Task: estimate the DFT-PBEsol result for Y₃InAlN₅ in R3m, #160.
Answer: hole effective mass (harmonic mean over directions) 0.627 m₀

Q: What does mBEEF give for SrFeN2 in Cmce (+0.75% biaxial strain in the (100) plane)?
A: The N(E) within ~0.4 eV of E_F is 0.600 states/eV per atom.

Q: What does rVV10 give for CHN₅O₃ in Cc, #9 (uniaxial strain ε = -2.4% along [001]) (remark: doubtful: two programs disagree under rVV10)?
A: The volume per atom is 11 Å^3/atom.
In the lab, unstrained CHN5O3 (Cc) shows a volume of 11.22 Å³/atom (173 K, diffraction).

Q: What does DFT-r2SCAN give for Ga₂Al₂BSb₅ in R3m, #160?
A: The formation energy per atom is 0.0 eV per atom.

Q: What does MS0 give for Sc₃RuCoGa₄ in P-6, #174 (biaxially strained by -0.8% in the (0001) plane)?
A: The theoretical band gap is 0.0 eV.

Q: What does M06-SX give for ordered PbS₀.₂₅Se₀.₇₅ in C2/m, #12?
A: The theoretical min. direct gap is 0.916 eV.

Task: estimate the GAM result for RbTl₂TaSe₄ in I-42m, #121 (remark: without LO-TO splitting).
Answer: maximum zone-center phonon frequency (no LO-TO splitting) 255 cm-1

Task: estimate the PET-OMat-S (machine-learned potential) result for UO₃ in P6/mmm, #191.
Answer: G_VRH 32.05 GPa, aggregate Young's modulus Y (VRH) 91.41 GPa, elastic constant C11 289.0 GPa, elastic constant C12 288.3 GPa, elastic constant C13 38.23 GPa and elastic constant C33 546.8 GPa